Computed values

Within GGA-PBEsol, B2 RhTi in Pm-3m is found to have a cell volume per atom of 15 Å3/atom. In experiments on RhTi (P4/mmm), the volume is 14.60 Å³/atom (diffraction). Hf5ZrZn2O2 in Amm2, no. 38 (at a pressure of 4 GPa) was studied in GGA-PBEsol, where its density of states within about 0.2 eV of the Fermi energy equals 0.634 states/eV per atom. Within HSE06+D3, ordered GaSe0.75S0.25 in P6_3mc, no. 186 (at a pressure of 1.5 GPa) is found to have a (V − V_0)/V_0 of -3.501 %. TaMo2S5Te in P3m1 was studied in vdW-DF2, where its formation energy per atom equals -0.8 eV atom⁻¹. Within SevenNet-l3i5 (machine-learned potential), TiPd2NiGe2 in P-4m2, no. 115 is found to have a lowest ω_opt(Γ) (< 0 if imaginary) of 37.67 cm^-1. WVSTe3 in P3m1, no. 156 was studied in rev-vdW-DF2, where its cell volume per atom equals 23 Å3/atom. CoNi3Sn2 in P-3m1, no. 164 ((0001) in-plane biaxial strain of -2.4%) was studied in HSE, where its density of states within about 0.2 eV of the Fermi energy equals 0.425 states/eV per atom, its strain energy per atom equals 20.90 meV/atom and its average in-plane stress (tensile positive) equals -10.88 GPa. Within r²SCAN, MgTi2O4 in Cmcm, no. 63 (+3% biaxial strain parallel to (001), zero out-of-plane strain) is found to have a nearest-neighbor distance averaged over all atoms of 2.054 Å, a distance from magnesium to the closest atom in its first coordination shell of 2.100 Å and a distance from Mg to its farthest first-shell neighbor of 2.269 Å. Within r²SCAN, ordered SnS0.2Te0.8 in R-3m, no. 166 (+2% biaxial strain parallel to (10-10), zero out-of-plane strain) is found to have a nearest-neighbor distance averaged over all atoms of 3.115 Å, a distance from sulfur to the closest atom in its first coordination shell of 2.947 Å and a distance from S to its farthest first-shell neighbor of 3.038 Å. CrZn12 in Im-3, no. 204 was studied in SevenNet-l3i5 (machine-learned potential) (remark: not the ground state), where its longitudinal wave velocity of the polycrystalline aggregate equals 3.454 km/s, its transverse sound velocity v_t of the polycrystalline aggregate equals 1.337 km/s and its Θ_D (elastic) equals 181.5 K. AlCoF6 in R-3 was studied in rMS-RPBEl, where its spin polarisation in the vicinity of the Fermi level equals -100 % and its largest local magnetic moment (spin contribution) equals 3.211 μ_B. CuAlS2 (copper aluminium disulphide) in P4_2/m, no. 84 (fixed CuAlSe2 cell) was studied in PBE0-1/3, where its calculated bandgap energy equals 5.8 eV. As measured, unstrained CuAlS2 (chalcopyrite, I-42d) has a band gap of 3.5 eV.